Simulation summary

## SiO2 (space group I4/m)
SevenNet-0+D3(BJ) (machine-learned potential) results
ΔH$_{f}$: -2.68 eV/atom
measured: SiO2 (P3121): formation enthalpy = -910.9 kJ/mol, or -3.147 eV/atom (298 K, Kubaschewski thermochemical tables)

## SiSeSF$_{5}$ (space group Cm)
r2SCAN+D3(BJ) results
V/N: 15.0 Å^3/atom

## wurtzite GaN (space group P63mc), -2.4% uniaxial strain along [1-100]
N12-SX results
theoretical min. direct gap: 3.399 eV
measured: unstrained GaN (wurtzite, P63mc): band gap = 3.4 eV (optical)

## Na$_{2}$TiTeO$_{6}$ (space group R3), -2.4% biaxial strain parallel to (0001), zero out-of-plane strain
DFT (r2SCAN) results
strain energy: 14.87 meV atom⁻¹
mean in-plane stress σ$_{∥}$ (positive = tensile): -8.377 GPa

## Ba2HfS2Te2 (space group I4/mmm)
hybrid DFT (HSE06) results
theoretical min. direct gap: 0.837 eV

## K$_{2}$Li$_{2}$ThO$_{4}$ (space group C2/m), (001) biaxial strain, ε = -0.75%
DFT-PBEsol results
V/N: 15.7 Å^3/atom

## CsRb$_{3}$Te$_{2}$ (space group P-4m2)
WC results
remark: without LO-TO splitting
top zone-centre optical mode: 85 cm-1

## Zn$_{4}$S$_{2}$SeTe (space group P3m1)
hybrid DFT (HSE06) results
ΔH$_{f}$: -0.79 eV/atom

## InAuAs$_{2}$ (space group P2/m)
DFT-PBEsol results
DOS near E$_{F}$ (about ±0.2 eV): 0.378 states/eV per atom
orientationally averaged unscreened plasma frequency: 5.857 eV
(ρλ)_avg over directions: 13.42 10⁻¹⁶ Ω m²

## ZrTiAs$_{2}$ (space group P-3m1)
DFT-PBEsol results
frequency of the lowest Γ-point optical mode (negative values denote imaginary frequencies): 72.64 cm-1

## RuCd$_{2}$ (space group I4/mcm)
DFT (r2SCAN) results
DOS near E$_{F}$ (about ±0.4 eV): 0.599 states/eV per atom
Γ-point frequency of the computational cell's topmost phonon branch: 277.3 cm-1
orientationally averaged unscreened plasma frequency: 5.750 eV
intraband plasma frequency ω$_{p}$ (E ∥ ab): 4.937 eV
bare c-axis plasma frequency ω$_{p}$,c: 7.102 eV
(ρλ)_avg over directions: 10.09 10⁻¹⁶ Ω m²

## A15 Nb$_{3}$Pt (space group Pm-3n)
DFT (LDA) results
V/N: 16.6 Å^3/atom
measured: volume = 16.96 Å³/atom (diffraction)